First-principles data

crystal & symmetry & functional & result & experiment \\
\hline
cubic Zr$_{3}$Al & Pm-3m, no. 221 & OFR2 & isotropic shear modulus 60.6 GPa; isotropic Young's modulus 152 GPa; isotropic Poisson's ratio 0.255; elastic constant C11 156 GPa; elastic constant C12 77.5 GPa; elastic constant C13 77.5 GPa & Young's modulus 135 GPa (L1_2) \\
monoclinic NaCeP$_{2}$Se$_{6}$ & P2$_{1}$/c, no. 14 & vdW-DF3-opt2 & lattice constant a 12.080 Å; lattice constant b 7.656 Å; lattice constant c 11.648 Å; cell angle β 111.86 degrees & - \\
α-iron tetraphosphide & - & r²SCAN+D3 & volume 14 Å³ per atom & FeP4 (C2221): volume 14.13 Å³/atom (diffraction) \\
orthorhombic europium(III) fluoride & - & MACE-MPA-0 (a learned potential that was trained on PBE), at its own relaxed structure and not DFT's & volume 13 Å³ per atom & volume 12.74 Å³/atom (diffraction) \\
antifluorite Rb2O & Fm-3m & vdW-DF-cx & lattice constant a 6.717 Å & a = 6.742 Å (cubic) \\
B2 ScRh & Pm-3m & r2SCAN & volume 17 Å³ per atom & volume 16.45 Å³/atom (diffraction) \\
C14 ScOs$_{2}$ & - & revPBE & net moment 0.0 μB per atom & - \\
orthorhombic iron diselenide & - & rVV10 & spin moment of Fe 0.00 μB & - \\
D024 HfPd$_{3}$ & P6$_{3}$/mmc, no. 194 & PBE & volume 16 Å³ per atom & volume 15.57 Å³/atom (diffraction) \\
B2 MgAg & Pm-3m & optB86b-vdW & volume 18 Å³ per atom & volume 18.00 Å³/atom (diffraction) \\
haydeeite (Cu$_{3}$Mg(OH)$_{6}$Cl$_{2}$) & - & PBE & spin moment of Cu 0.61 μB & - \\
NaCl-type barium sulfide & - & r2SCAN & bulk modulus 45 GPa & bulk modulus 55.1 GPa (diamond-anvil powder XRD) \\